Formula  Symmetry  Case  Method  Remark  Result  lab value
MnP-type NiSi  Pnma  +2% uniaxial strain along [001]  GGA-PBEsol  -  density of states within about 0.2 eV of the Fermi level 0.314 states/eV per atom  -
vaterite CaCO3 (Ama2 model)  -  biaxially strained by +2% in the (001) plane  GGA-PBE  doubtful  hole mass (harmonic mean over directions) 2.994 m_e  -
WP  I4_1md  +1% [100] uniaxial strain  GGA-PBEsol  -  theoretical band gap 0.0 eV  unstrained WP (Pnma): band gap 0 eV (a metal, no gap)
LiSiH3O3  Pna2_1  -  PBE+D3  -  theoretical band gap 4.7 eV  -
Si5C3Ge2  Imm2  +2% [001] uniaxial strain  LDA  -  theoretical band gap 0.0 eV  -
SnC3  P-4m2  -0.8% [001] uniaxial strain  PBE0@PBE  -  theoretical smallest direct gap 2.131 eV  -
LuMnNi4In2  R-3m  biaxially strained by -0.8% in the (0001) plane  GGA-PBE  -  density of states within about 0.2 eV of the Fermi level 0.585 states/eV per atom; spin polarisation near the Fermi level -21.68 %; largest spin moment on one atom 3.579 μB; energy relative to the unstrained cell 1.332 meV/atom; mean in-plane stress, positive in tension -1.815 GPa  -
ordered Si1.5Ge1.5N4  Pm  biaxially strained by +1.2% in the (001) plane  GGA-PBE  -  lattice constant a 7.962 Å; lattice constant b 3.050 Å; lattice constant c 7.869 Å; density 4.167 g/cm³; mean distance to the nearest neighbour 1.778 Å; shortest distance from Si to its first shell of neighbours 1.736 Å  -
TiIrPd2Si4  Pm  +2% biaxial strain in (001), no Poisson relaxation  GGA-PBEsol  -  density of states within about 0.2 eV of the Fermi level 0.306 states/eV per atom; energy relative to the unstrained cell 13.18 meV/atom; mean in-plane stress, positive in tension 7.210 GPa  -
Sn2GeTe3  P-3m1  +2% [0001] uniaxial strain  GGA-PBE  -  volume 31 Å³/atom  -
ordered HgS0.5Se0.5  P3m1  -  Stillinger-Weber (force field)  -  shear modulus (Hill average) 21.29 GPa; Young's modulus (Hill average) 57.06 GPa; elastic constant C11 89.76 GPa; elastic constant C12 46.86 GPa; elastic constant C13 42.13 GPa; elastic constant C33 93.53 GPa  -
KLaZrTiO6  P2/m  at 3 GPa  PET-OMat-S (machine-learned potential)  -  volume 13 Å³/atom  -